According to PET-OMat-S+D3(BJ) (machine-learned potential), Li3PSe3S in Cm has a polycrystalline shear modulus in the Voigt-Reuss-Hill approximation of 9.62 GPa, an E_Hill of 26.29 GPa, a max. Γ phonon freq. (computed cell) of 505.5 cm-1 and an energy relative to the composition-weighted average of Li3PS4 and Li3PSe4 in their I-42m forms of 0.371 meV/atom.
At the DFT (PBE) level, the titanium niobium aluminum carbide Ti3NbAl2C2 in P3m1 shows an electronic DOS in a window of about ±0.2 eV centered on the Fermi energy of 0.361 states/eV per atom.
According to PBEsol+D3, a Sn substitutional on Bi (8-fold site) in Bi2SO5 in Aem2 (1/8 substitution) (remark: doubtful: it includes the strain energy of another functional's geometry) has a ΔE_sub of 0.52 eV.
At the PBE+D3(BJ) level, the platinum palladium selenide PtPdSe4 in P2/m shows a unit cell dimension a of 4.769 Å, a cell length b of 3.765 Å and a c lattice constant of 6.538 Å.
At the DFT (PBE) level, neutral C in an interstitial position in tantalum tungsten molybdenum nitride TaWMoN3 in P3m1 (24-atom simulation cell) shows an electronic DOS in a window of about ±0.4 eV centered on the Fermi energy of 0.352 states/eV per atom.
At the SCAN level, a neutral missing Zn atom in Zn2SSe in P-4m2 (+3% biaxial strain in the (001) plane, 32-atom supercell) (remark: doubtful: the moment doesn't fit the electron count, so bands are partly filled on this k-mesh) shows a total spin moment m_s of the cell of 1.186 μ_B and a largest on-site spin moment of 0.194 μ_B.
At the r2SCAN+rVV10 level, Na2MoO4 in Fd-3m shows an enthalpy of formation of -2.26 eV/atom. In experiments on it, the formation enthalpy is -1468 kJ/mol (298.15 K, solution calorimetry).
At the DFT (PBEsol) level, SnRbCsBr3I3 in C2 shows a V/N of 38.8 Å^3/atom.
At the optB88-vdW level, a neutral missing As atom (site 2 of 5) in gallium aluminum arsenide Ga4AlAs5 in R3m (relative to the pure elements, supercell of 30 atoms) (remark: doubtful: it includes the strain energy of another functional's geometry) shows a formation energy E_f of 2.85 eV.
According to DFT-LDA, the (0001) surface of β-Ge3N4 in P63/m (7.7 Å film) has a calculated band gap E_g of 0.79 eV.
At the DFT (PBE) level, the (010) surface of W2Mo in Fmmm (11.1 Å film) shows a work function of 4.71 eV.
According to DFT (PBEsol), a NaCl-type scandium monoselenide(001) slab (slab thickness = 10.8 Å) has an E_surf of 0.43 J/m2.
At the rSCAN level, a zinc-blende cadmium oxide(110) slab (slab thickness = 9.0 Å) shows a conduction band minimum below the vacuum level of 5.13 eV.
According to DFT (r2SCAN), a neutral missing Al atom (next to 11 Al and 1 Cu) in intermetallic CuAl4 in Immm (35-atom cell, Al-rich growth conditions) (remark: doubtful: it includes the strain energy of another functional's geometry) has a formation energy E_f of 0.58 eV.
At the MACE-MPA-0 (machine-learned potential) level, Al substituting for In in ThNiIn in P31m (1 in 9) shows a ΔE_sub of -0.28 eV.
According to WC, the (11-20) surface of CdZnS2 in R3m (6.0 Å film) has a calculated band gap E_g of 2.22 eV.